Computed values

Formula & Space group & System & Theory & Remark & Result & lab value \\
\hline
CaCuSi3 & I4mm & - & PET-MAD-S 1.6 (machine-learned potential) & - & K0 87 GPa & - \\
Ga2Al2BP5 & R3m & under biaxial strain of +0.5% in the (10-10) plane & r²SCAN & without LO-TO splitting & maximum zone-center phonon frequency (no LO-TO splitting) 704 cm-1 & - \\
LaRu2Si2N & I4/mmm & - & HISS & - & computed Eg 0.00 eV & - \\
Y2ZnTiO6 & R-3 & - & GGA-PBEsol & - & formation energy -3.01 eV per atom & - \\
Li3WO3F3 & R3 & - & r²SCAN & doubtful & me* 5.79 m₀ & - \\
CdNi2Si2 & I4/mmm & - & PET-OMat-S (machine-learned potential) & - & volume 14.7 Å³/atom & - \\
B2 CoGa & Pm-3m & uniaxially strained by +2% along [001] & GGA-PBEsol & - & volume 11.7 Å³/atom & unstrained CoGa (Pm-3m): volume = 11.92 Å³/atom (diffraction) \\
BaMn2Pb2 & Fmmm & - & HSE & - & computed Eg 0.00 eV & - \\